Calculations on Fe2NiGa (100) in I4/mmm, No. 139 (5.2 Å film) with DFT (PBEsol) yield an electronic DOS in a window of about ±0.2 eV centered on the Fermi energy of 1.016 states/eV per atom, a spin polarization ratio near the Fermi energy of -64.10 % and a maximum atom-resolved spin moment of 2.653 μB.
With SevenNet-0 (machine-learned potential), we obtain for Cs2Na2MgCd3Sb4 in Cm a G_VRH of 8.12 GPa, an aggregate Young's modulus Y (VRH) of 20.94 GPa, an ω_max(Γ) of the simulation cell of 216.6 cm-1, a formation energy referenced to the P-3m1 phases of CsNaCd2Sb2 and CsNaMg2Sb2 of -6.461 meV per atom, a Poisson's ratio (Voigt–Reuss–Hill average) of 0.290 and a polycrystalline longitudinal sound velocity of 2.448 km s⁻¹.
With hybrid DFT (HSE06), we obtain for LaAu4AgGa2 in R-3m, No. 166 an electronic DOS in a window of about ±0.4 eV centered on the Fermi energy of 0.303 states/eV per atom.
With DFT (r2SCAN), we obtain for the In(Sr)[0] defect in Sr2Mg5In3 in P-4m2, No. 115 (30-atom cell) an electronic DOS in a window of about ±0.4 eV centered on the Fermi energy of 0.434 states/eV per atom.
With DFT (r2SCAN), we obtain for the Zn(Cu) defect (10-fold site) in Ir2Cu3Al5 in C2/m, No. 12 (1 in 12) an a of 11.99 Å, a unit-cell parameter b of 4.123 Å, a unit-cell edge length c of 7.034 Å, a mean distance between the dopant and its 10 nearest neighbours of 2.621 Å and a per-atom volume change ΔV/V0 of 0.942 %.
Calculations on the (110) surface of MgSc2Ir in P4/mmm (13.2 Å film) with DFT (r2SCAN) yield an electronic DOS in a window of about ±0.2 eV centered on the Fermi energy of 0.591 states/eV per atom.
Calculations on Pb4CdS5 in Immm, No. 71 with rev-vdW-DF2 (remark: doubtful: it includes the strain energy of another functional's geometry) yield a formation energy of -0.69 eV atom⁻¹.
With DFT (PBEsol), we obtain for the Ga(Zn) defect (site 3 of 3) in Zn12In in I4/mmm, No. 139 (4.17% Ga) an electronic DOS in a window of about ±0.4 eV centered on the Fermi energy of 0.299 states/eV per atom.
With DFT (r2SCAN), we obtain for the Ga(Si) defect in Ag2In2SiS6 in Cc, No. 9 (1 in 4) a substitutional energy of 1.35 eV.
With DFT (r2SCAN), we obtain for the Sr(Na)[0] defect (site 1 of 2) in Na2SrSnCl6 in R3, No. 146 (30-atom cell) a total magnetization of the cell of 1 μB and a maximum atom-resolved spin moment of 0.393 μB.
In experiments on TiCo3 (Pm-3m), the volume is 11.38 Å³/atom (diffraction). Calculations on TiCo3 in R-3m, No. 166 with MEAM (force field) yield a mean atomic volume of 11.6 A^3/atom.
Calculations on a (110) film of Rb2MnCu2Te4 (about 8 Å thick (on the ordered crystal's own axes), with Se for the outermost Te) with DFT-LDA yield a maximum atom-resolved spin moment of 3.473 μB.
With TM, we obtain for N substituting for C (site 6 of 6) in Si2C3 in Cm (1 in 30) a computed widest DOS gap near the Fermi level EF of 0.336 eV and a computed occupied-unoccupied gap of 0.336 eV.
Calculations on Cd substituting for Zn in Ag2ZnSnTe4 in I-42m (1 in 4) with B3PW91 yield a computed widest DOS gap near the Fermi level EF of 0.732 eV and a computed occupied-unoccupied gap of 0.732 eV.
With DFT (r2SCAN), we obtain for the Ge(V)[0] defect (site 1 of 4) in V6WGe in Amm2, No. 38 (32-atom cell, from the pure elements) an E_form of -1.07 eV.
With hybrid DFT (HSE06), we obtain for Cs2OsO2F4 (010) in C2/m, No. 12 (6.3 Å film) an electron affinity of 2.70 eV.
Calculations on the Rh(Ir) defect (site 1 of 2) in NbWIr3Co3 in Amm2, No. 38 (1 in 12) with DFT (PBEsol) yield an electronic DOS in a window of about ±0.4 eV centered on the Fermi energy of 0.733 states/eV per atom, a total magnetization of the cell of 0.000 μB and a maximum atom-resolved spin moment of 0.000 μB.
Calculations on the (001) surface of RuZnO4 in P2/c (7.5 Å film) with DFT (r2SCAN) yield an electron affinity of 6.31 eV.
With r²SCAN+rVV10, we obtain for a neutral Pt-on-Ni antisite (14-fold site) in RuPt2Ni2Al5 in P4mm (40-atom cell) an electronic DOS in a window of about ±0.4 eV centered on the Fermi energy of 0.355 states/eV per atom.
With optB86b-vdW, we obtain for the (100) surface of CaFeC in P4/nmm (12.0 Å film) an electronic DOS in a window of about ±0.2 eV centered on the Fermi energy of 0.564 states/eV per atom.
With DFT (r2SCAN), we obtain for B1 ScSe (110) (9.5 Å film) a work function of 3.02 eV.
With MACE-MPA-0 (machine-learned potential), we obtain for ZnGa4As4S in R3m, No. 160 (remark: without LO-TO splitting) a top zone-centre optical mode of 318 cm-1.
Calculations on La8PdSn2 in C2/m, No. 12 with PET-OMat-S (machine-learned potential) yield an incompressibility of 37 GPa.
Calculations on LaAs2 (010) in P21/c, No. 14 (10.2 Å film) with rev-vdW-DF2 (remark: doubtful) yield a work function of 3.48 eV.